Simulation summary

Calculations on Sn2OF5 in C2/m with DFT-r2SCAN yield a main Raman peak position of 600 1/cm, an area % of the strongest Raman peak of 59, an absolute Raman scattering efficiency of the strongest line of 680 ×10⁻⁹ per cm per sr, a sum of the scattering efficiencies of all Raman lines of 1100 ×10⁻⁹ per cm per sr and an isotropic average of the electronic dielectric tensor of 2.87.
With DFT-r2SCAN, we obtain for CdLiO4P in Pna21 a main Raman peak position of 937 1/cm, an area % of the strongest Raman peak of 20, an absolute Raman scattering efficiency of the strongest line of 30 ×10⁻⁹ per cm per sr, a sum of the scattering efficiencies of all Raman lines of 150 ×10⁻⁹ per cm per sr and an isotropic average of the electronic dielectric tensor of 2.89.
With r²SCAN+rVV10 and r²SCAN, we obtain for P2S6Ti in R3 a main Raman peak position of 282 1/cm, an area % of the strongest Raman peak of 32, an absolute Raman scattering efficiency of the strongest line of 3200 ×10⁻⁹ per cm per sr, a sum of the scattering efficiencies of all Raman lines of 10000 ×10⁻⁹ per cm per sr and an isotropic average of the electronic dielectric tensor of 7.48.
Calculations on KSb2 in C2/m with r²SCAN+rVV10 and r²SCAN yield a main Raman peak position of 136 1/cm, an area % of the strongest Raman peak of 49, an absolute Raman scattering efficiency of the strongest line of 92000 ×10⁻⁹ per cm per sr, a sum of the scattering efficiencies of all Raman lines of 190000 ×10⁻⁹ per cm per sr and an isotropic average of the electronic dielectric tensor of 13.24.
With DFT-r2SCAN, we obtain for cubic O2Zr in Fm-3m a main Raman peak position of 574 1/cm, an area % of the strongest Raman peak of 100, an absolute Raman scattering efficiency of the strongest line of 310 ×10⁻⁹ per cm per sr, a sum of the scattering efficiencies of all Raman lines of 310 ×10⁻⁹ per cm per sr and an isotropic average of the electronic dielectric tensor of 5.32. Experimentally, it has an electronic permittivity of 4.8 (cubic).
With r²SCAN+rVV10 and r²SCAN, we obtain for AsSiTe3 in R-3 a main Raman peak position of 114 1/cm, an area % of the strongest Raman peak of 37, an absolute Raman scattering efficiency of the strongest line of 54000 ×10⁻⁹ per cm per sr, a sum of the scattering efficiencies of all Raman lines of 150000 ×10⁻⁹ per cm per sr and an isotropic average of the electronic dielectric tensor of 18.08.
Calculations on GeN3P in P21 with DFT-r2SCAN yield a main Raman peak position of 272 1/cm, an area % of the strongest Raman peak of 33, an absolute Raman scattering efficiency of the strongest line of 240 ×10⁻⁹ per cm per sr, a sum of the scattering efficiencies of all Raman lines of 720 ×10⁻⁹ per cm per sr and an isotropic average of the electronic dielectric tensor of 4.36.
Calculations on ordered GeSe0.5S0.5 in R3m with r²SCAN+rVV10 and r²SCAN yield a main Raman peak position of 279 1/cm, an area % of the strongest Raman peak of 42, an absolute Raman scattering efficiency of the strongest line of 1900 ×10⁻⁹ per cm per sr, a sum of the scattering efficiencies of all Raman lines of 4400 ×10⁻⁹ per cm per sr and an isotropic average of the electronic dielectric tensor of 8.35.
Calculations on KZn2(BO3)Br2 in R32 with DFT-r2SCAN yield a main Raman peak position of 62 1/cm, an area % of the strongest Raman peak of 61, an absolute Raman scattering efficiency of the strongest line of 67 ×10⁻⁹ per cm per sr, a sum of the scattering efficiencies of all Raman lines of 110 ×10⁻⁹ per cm per sr and an isotropic average of the electronic dielectric tensor of 2.56.
With r²SCAN+rVV10 and r²SCAN, we obtain for Se2Si in I-42d a main Raman peak position of 189 1/cm, an area % of the strongest Raman peak of 60, an absolute Raman scattering efficiency of the strongest line of 2200 ×10⁻⁹ per cm per sr, a sum of the scattering efficiencies of all Raman lines of 3700 ×10⁻⁹ per cm per sr and an isotropic average of the electronic dielectric tensor of 5.98.
Calculations on La4N2S3 in Pnnm with DFT-r2SCAN yield a main Raman peak position of 201 1/cm, an area % of the strongest Raman peak of 19, an absolute Raman scattering efficiency of the strongest line of 470 ×10⁻⁹ per cm per sr, a sum of the scattering efficiencies of all Raman lines of 2400 ×10⁻⁹ per cm per sr and an isotropic average of the electronic dielectric tensor of 6.32.
Calculations on O6Ta2Zn in P321 with DFT-r2SCAN yield a main Raman peak position of 677 1/cm, an area % of the strongest Raman peak of 18, an absolute Raman scattering efficiency of the strongest line of 360 ×10⁻⁹ per cm per sr, a sum of the scattering efficiencies of all Raman lines of 2000 ×10⁻⁹ per cm per sr and an isotropic average of the electronic dielectric tensor of 5.19.
Calculations on AgGaSTe in Cc with r²SCAN+rVV10 and r²SCAN yield a main Raman peak position of 184 1/cm, an area % of the strongest Raman peak of 50, an absolute Raman scattering efficiency of the strongest line of 5700 ×10⁻⁹ per cm per sr, a sum of the scattering efficiencies of all Raman lines of 11000 ×10⁻⁹ per cm per sr and an isotropic average of the electronic dielectric tensor of 8.08.
Calculations on CdMg30O32Zn in P4/mmm with DFT-r2SCAN yield a main Raman peak position of 652 1/cm, an area % of the strongest Raman peak of 33, an absolute Raman scattering efficiency of the strongest line of 2.9 ×10⁻⁹ per cm per sr, a sum of the scattering efficiencies of all Raman lines of 8.8 ×10⁻⁹ per cm per sr and an isotropic average of the electronic dielectric tensor of 3.11.
With DFT-r2SCAN, we obtain for antifluorite Li2Se in Fm-3m a main Raman peak position of 350 1/cm, an area % of the strongest Raman peak of 100, an absolute Raman scattering efficiency of the strongest line of 55 ×10⁻⁹ per cm per sr, a sum of the scattering efficiencies of all Raman lines of 55 ×10⁻⁹ per cm per sr and an isotropic average of the electronic dielectric tensor of 4.01.
With DFT-r2SCAN, we obtain for high-pressure orthorhombic FeP4 a main Raman peak position of 288 1/cm, an area % of the strongest Raman peak of 20, an absolute Raman scattering efficiency of the strongest line of 3800 ×10⁻⁹ per cm per sr, a sum of the scattering efficiencies of all Raman lines of 19000 ×10⁻⁹ per cm per sr and an isotropic average of the electronic dielectric tensor of 17.25.
With DFT-r2SCAN, we obtain for anatase (O2Ti) a main Raman peak position of 137 1/cm, an area % of the strongest Raman peak of 71, an absolute Raman scattering efficiency of the strongest line of 8300 ×10⁻⁹ per cm per sr, a sum of the scattering efficiencies of all Raman lines of 12000 ×10⁻⁹ per cm per sr and an isotropic average of the electronic dielectric tensor of 6.01. As measured, it has an electronic permittivity of 6.25 (anatase, at 600 nm).
With DFT-r2SCAN, we obtain for FeGa3 in P42/mnm a main Raman peak position of 189 1/cm, an area % of the strongest Raman peak of 41, an absolute Raman scattering efficiency of the strongest line of 40000 ×10⁻⁹ per cm per sr, a sum of the scattering efficiencies of all Raman lines of 96000 ×10⁻⁹ per cm per sr and an isotropic average of the electronic dielectric tensor of 22.20.
With r²SCAN+rVV10 and r²SCAN, we obtain for BaCaMgBi2 in Cmc21 a main Raman peak position of 129 1/cm, an area % of the strongest Raman peak of 21, an absolute Raman scattering efficiency of the strongest line of 2500 ×10⁻⁹ per cm per sr, a sum of the scattering efficiencies of all Raman lines of 12000 ×10⁻⁹ per cm per sr and an isotropic average of the electronic dielectric tensor of 10.74.
Calculations on ordered Mg0.75Zn0.25Se in P-43m with r²SCAN+rVV10 and r²SCAN yield a main Raman peak position of 77 1/cm, an area % of the strongest Raman peak of 55, an absolute Raman scattering efficiency of the strongest line of 34 ×10⁻⁹ per cm per sr, a sum of the scattering efficiencies of all Raman lines of 61 ×10⁻⁹ per cm per sr and an isotropic average of the electronic dielectric tensor of 4.70.
With r²SCAN+rVV10 and r²SCAN, we obtain for K2P2S6 in Immm a main Raman peak position of 417 1/cm, an area % of the strongest Raman peak of 42, an absolute Raman scattering efficiency of the strongest line of 1700 ×10⁻⁹ per cm per sr, a sum of the scattering efficiencies of all Raman lines of 4100 ×10⁻⁹ per cm per sr and an isotropic average of the electronic dielectric tensor of 4.04.
Calculations on In4P4SZn in R3m with r²SCAN+rVV10 and r²SCAN yield a main Raman peak position of 329 1/cm, an area % of the strongest Raman peak of 22, an absolute Raman scattering efficiency of the strongest line of 850 ×10⁻⁹ per cm per sr, a sum of the scattering efficiencies of all Raman lines of 3900 ×10⁻⁹ per cm per sr and an isotropic average of the electronic dielectric tensor of 8.71.
Calculations on matlockite-type ClFSr in P4/nmm with DFT-r2SCAN yield a main Raman peak position of 295 1/cm, an area % of the strongest Raman peak of 39, an absolute Raman scattering efficiency of the strongest line of 11 ×10⁻⁹ per cm per sr, a sum of the scattering efficiencies of all Raman lines of 29 ×10⁻⁹ per cm per sr and an isotropic average of the electronic dielectric tensor of 2.76. In the lab, it shows an electronic permittivity of 2.71 (in the basal plane).